{"formula": "Th2N2Se", "sg": "P-3m1", "xc": "DFT-r2SCAN", "ΔE_f [eV/atom]": -2.2}
{"formula": "monoclinic In2GeS4", "sg": "C2/m", "xc": "DFT-r2SCAN", "ΔE_f [eV/atom]": -0.6}
{"formula": "cubic GeSe", "measured": "GeSe (Pnma): formation enthalpy = -50.3 kJ/mol (298.15 K, fluorine combustion calorimetry)", "xc": "DFT-r2SCAN", "ΔE_f [eV/atom]": -0.1}
{"formula": "monoclinic MnAg4Sb2S6", "sg": "P2_1/c", "xc": "DFT-r2SCAN", "ΔE_f [eV/atom]": -0.4}
{"formula": "triclinic PdSe6Br2", "sg": "P-1", "xc": "r2SCAN+rVV10", "ΔE_f [eV/atom]": -0.2}
{"formula": "trigonal Nb2SrO6", "sg": "P-31m", "xc": "DFT-r2SCAN", "ΔE_f [eV/atom]": -3.1}
{"formula": "beta-YF3-type SmF3", "measured": "formation enthalpy = -1669 kJ/mol, or -4.325 eV/atom (298.15 K, calorimetry)", "xc": "DFT-r2SCAN", "ΔE_f [eV/atom]": -4.5}
{"formula": "orthorhombic Al2CuSi2O7F2", "sg": "Pnma", "xc": "DFT-r2SCAN", "ΔE_f [eV/atom]": -3.0}
{"formula": "SmBS3", "sg": "Pna21", "xc": "DFT-r2SCAN", "ΔE_f [eV/atom]": -1.5}
{"formula": "Cs2ZrO3", "sg": "Cmcm", "xc": "DFT-r2SCAN", "ΔE_f [eV/atom]": -2.7}
{"formula": "stannite-type ZnCu2GeTe4", "xc": "r2SCAN+rVV10", "ΔE_f [eV/atom]": -0.2}
{"formula": "orthorhombic PtNa2S2", "sg": "Cmc2_1", "xc": "DFT-r2SCAN", "ΔE_f [eV/atom]": -1.0}
{"formula": "monoclinic Co2SiP4O14", "sg": "C2/c", "xc": "r2SCAN+U", "ΔE_f [eV/atom]": -2.4}
{"formula": "AgNbO3", "sg": "Pm-3m", "xc": "DFT-r2SCAN", "ΔE_f [eV/atom]": -2.0}
{"formula": "tetragonal BeZnGe2N4", "sg": "I-4", "xc": "DFT-r2SCAN", "ΔE_f [eV/atom]": -0.5}
{"formula": "orthorhombic SiP2", "sg": "Pnma", "xc": "r2SCAN+rVV10", "ΔE_f [eV/atom]": -0.2}
{"formula": "monoclinic BaBiO5N", "sg": "Cm", "xc": "DFT-r2SCAN", "ΔE_f [eV/atom]": -1.5}
{"formula": "CdZn2Se3", "sg": "Cc", "xc": "r2SCAN+rVV10", "ΔE_f [eV/atom]": -0.8}
{"formula": "trigonal MgBaO2", "sg": "P3_121", "xc": "DFT-r2SCAN", "ΔE_f [eV/atom]": -2.8}
{"formula": "monoclinic Ga4MnO8", "sg": "C2/m", "xc": "r2SCAN+U", "ΔE_f [eV/atom]": -2.1}
{"formula": "marinite Li2FeS2O8", "xc": "r2SCAN+U", "ΔE_f [eV/atom]": -1.9}
{"formula": "triclinic US2O9", "sg": "P-1", "xc": "DFT-r2SCAN", "ΔE_f [eV/atom]": -2.0}
{"formula": "tetragonal Cu3AsO4", "sg": "I-42m", "xc": "DFT-r2SCAN", "ΔE_f [eV/atom]": -0.7}
{"formula": "monoclinic NbTlCs2S4", "sg": "C2/m", "xc": "r2SCAN+rVV10", "ΔE_f [eV/atom]": -1.3}
{"formula": "NaPrTe2", "sg": "Fd-3m", "xc": "r2SCAN+rVV10", "ΔE_f [eV/atom]": -1.6}
{"formula": "rhombohedral Cs5As2Br12", "sg": "R-3m", "xc": "r2SCAN+rVV10", "ΔE_f [eV/atom]": -1.3}
{"formula": "rhombohedral V2Ba3S8", "sg": "R-3m", "xc": "r2SCAN+rVV10", "ΔE_f [eV/atom]": -1.7}
{"formula": "CaAl2Se4", "sg": "Cccm", "xc": "r2SCAN+rVV10", "ΔE_f [eV/atom]": -1.4}
{"formula": "Gd4TiO4Se4", "sg": "C2/m", "xc": "DFT-r2SCAN", "ΔE_f [eV/atom]": -2.9}
{"formula": "Ba3Hf2MoO9", "sg": "C2/m", "xc": "r2SCAN+U", "ΔE_f [eV/atom]": -3.4}
{"formula": "Ag2FeSiS4", "sg": "Pc", "xc": "DFT-r2SCAN", "ΔE_f [eV/atom]": -0.5}
{"formula": "MgZn3S4", "sg": "Pm", "xc": "DFT-r2SCAN", "ΔE_f [eV/atom]": -1.1}